Crystal  Symmetry  System  expt.  Method  Remark  Electron affinity (EA) [eV]
orthorhombic indium monosulfide  -  (001) slab, 7.9 Å thick film  -  PBE+D4  -  4.2
bismuth telluride  R-3m, rhombohedral  sheet, 1-layer  Bi2Te3 (R-3m): electron affinity 5.2 eV  LDA  -  4.4
magnesium germanium nitride  R3m, rhombohedral  (11-20) slab, 6.4 Å thick film  -  LDA  -  4.4
Al2PSb  P3m1  (11-20) surface, 18.4 Å film  -  HSE06@PBE  -  3.6
rutile titanium dioxide  -  (100) slab, 9.2 Å thick film  TiO2 (rutile, P42/mnm): electron affinity 4 eV (single crystal, vacuum-reduced n-type, derived using Au work function 4.9 eV, Au Schottky barrier height)  HSE03  -  4.9
ordered GaTe0.5Se0.5  -  sheet  -  HSE06  doubtful  3.5
MgZn2S3  Cc, monoclinic  (010) slab, 11.5 Å thick film  -  LDA  -  3.6
zirconia  -  (101) film, ca. 15 Å thick, outermost oxygen exchanged for sulfur  -  HSE06@PBE  -  4.2
GeSi2C2Sn  Cm  (010) surface, 6.9 Å film  -  optB86b-vdW  -  4.7
sodium aurate  C2/m, monoclinic  (100) slab, 11.9 Å thick film  -  LDA  -  5.1
ordered In0.5Ga0.5Sb0.5As0.5  R3m, rhombohedral  (11-20) slab, 4.3 Å thick film  -  PBE+D3(BJ)  -  3.7
tantalum carbide  F-43m, cubic  (110) slab, 6.8 Å thick film  -  r²SCAN+rVV10  -  4.1
ordered ZnS0.25Se0.5Te0.25  P3m1, trigonal  (11-20) slab, 4.0 Å thick film  -  HSE06@PBE  -  2.8
indium antimonide  -  (110) film, with a thickness of about 9 Å  -  HSE06@PBE  -  3.7
ordered LiCl0.5Br0.5  P3m1, trigonal  (11-20) slab, 16.0 Å thick film  -  PBEsol  -  2.0
SnGeS3  P21/c, monoclinic  sheet, 1-layer  -  PBEsol  -  3.7
rock-salt sodium bromide  -  (001) slab, 12.1 Å thick film  NaBr (Fm-3m): electron affinity 0.4 eV (experimental parameter quoted from the review by Poole et al.)  LDA+SOC  -  2.7
PtSSe  P21/m, monoclinic  sheet, number of layers: 2  -  r²SCAN+D3(BJ)  -  4.7
ordered InSe0.5S0.5  Pm, monoclinic  sheet, 1-layer  -  HSE06@PBE  -  4.1
2H-aluminum phosphide  -  (10-10) slab, 13.4 Å thick film  -  PBEsol  -  4.0
WMoO4  Cm  sheet, 1 layer  -  HSEsol  -  5.5
cubic germanium telluride  -  (100) slab, 18.0 Å thick film  GeTe (R3m): electron affinity 4.2 eV (2e+20 carriers per cm³, from Al-Al2O3-GeTe junction, tunnelling)  PBEsol  doubtful: the cells may differ in a second way, such as a distortion that only some of them made, so their differences needn't come from the stated change  3.9
SnGeSi4  Imm2, orthorhombic  (010) slab, H-terminated 8.0 Å slab  -  PBEsol  -  3.7
3R-MoSSe  R3m  sheet, 1 layer  -  TPSS  doubtful  3.8